Calculated properties

1. Sr5N2SeS (space group Cm): PBEsol bulk modulus 50 GPa
2. Cs2MoOBr5(100) (space group I4mm, no. 107), d_slab = 7.5 Å: LDA net magnetic moment 0.11 μB/atom
3. lithium monophosphide(010) (space group P21/c, no. 14), d_slab = 4.9 Å: HLE17 ionization energy 5.03 eV
4. Cd4HgS4Se(010) (space group Cm, no. 8), d_slab = 6.2 Å: PBEsol ionization energy 5.74 eV
5. Sc5Co2In4 (space group Pbam), (100) surface, 3.7 Å film: HSE06 calculated band gap 0.00 eV
6. Fe2CoPt(100) (space group I-4m2, no. 119), d_slab = 5.4 Å: PBEsol+DMFT largest lasting moment of a d shell in the paramagnet 2.731 μB, largest instantaneous moment of a d shell 2.879 μB
7. SrSiAs2O8 (space group C2/m): SevenNet-l3i5+D3(BJ) (machine-learned potential) volume 12.7 Å³/atom
8. ScTi2Pt9 (space group P4/mmm, no. 123), neutral B_i center, 24-atom simulation cell: BEEF-vdW density of states within about 0.4 eV of the Fermi level 0.839 states/eV per atom
9. PtAu3(11-20) (space group P-6m2, no. 187), d_slab = 8.4 Å: LDA work function 5.30 eV
10. MgAg2GeS4 (space group I-4, no. 82), Ga_Ge center, 1 out of 5: r²SCAN calculated widest gap near the Fermi level 1.731 eV, calculated gap between filled and empty levels 0.000 eV
11. BaCoO2 (space group P3121): GAM net magnetic moment 0.75 μB/atom
12. SnGe7 (space group P-4m2, no. 115), neutral V_Ge center (site 4 of 4), 32-atom supercell, Sn-rich conditions: r2SCAN+SOC (remark: doubtful: it includes the strain energy of another functional's geometry) formation energy 2.81 eV
13. CaAg6Ga4 (space group P-6m2, no. 187), Cd_Ga center (9-fold site), 1 out of 12: PET-OMat-S (machine-learned potential) substitution energy 0.32 eV
14. Ir3Rh (space group Pm-3m): HSE03 calculated band gap 0.00 eV
15. MoMn2B4 (space group Immm, no. 71), neutral V_B center (9-fold site), 35-atom simulation cell: r²SCAN largest shift of a host atom 0.067 Å
16. calcium molybdenum oxide (space group C2/m, no. 12), W_Mo center (site 1 of 2), doped with 25% tungsten: CAM-B3LYP+SOC calculated widest gap near the Fermi level 8.930 eV, calculated gap between filled and empty levels 8.930 eV; vs experimental value: undoped CaMoO4 (tetragonal scheelite, I41/a): band gap 3.79 eV (powder, UV-vis diffuse reflectance)
17. Fe3Pt4Ni2(001) (space group C2/m, no. 12), d_slab = 7.6 Å: EAM (force field) surface energy 2.67 J/m2
18. Chevrel-phase NpMo6Se8 (space group R-3, no. 148), Nb_Mo center, 1 out of 12: PBEsol lattice constant a 9.246 Å, lattice constant c 11.89 Å, mean distance from the doped site to its 9 nearest neighbours 2.683 Å, change in volume per atom 0.368 %
19. MoNi8 (space group I4/mmm, no. 139): PBEsol lowest optical phonon at the zone centre (negative if imaginary) 169.7 cm⁻¹
20. Nb2Fe(100) (space group I4/mmm, no. 139), d_slab = 4.7 Å: PBEsol work function 3.97 eV
21. ε-trinickel nitride(11-20), d_slab = 6.8 Å: HSE06 work function 4.65 eV
22. MgZr2Al (space group I4/mmm, no. 139), neutral V_Mg center, 32-atom simulation cell: r²SCAN mean outward shift of the defect site's first shell of neighbours -0.038 Å, largest shift of a host atom 0.091 Å
23. MnBi2Te4 (space group P-1), Sn substituting for Bi (6-fold site), 1 in 8: HSE06 (remark: not the ground state; doubtful: the moment doesn't fit the electron count, so bands are partly filled on this k-mesh) calculated widest gap near the Fermi level 0.604 eV, calculated gap between filled and empty levels 0.000 eV, net spin moment of the cell 19.5 μB, largest spin moment on one atom 4.403 μB; vs experimental value: undoped MnBi2Te4 (R-3m): band gap 0.17 eV (single crystal, 30 K, infrared interband onset)
24. LaPdGeN(100) (space group P4/nmm, no. 129), d_slab = 7.9 Å: r²SCAN density of states within about 0.2 eV of the Fermi level 0.473 states/eV per atom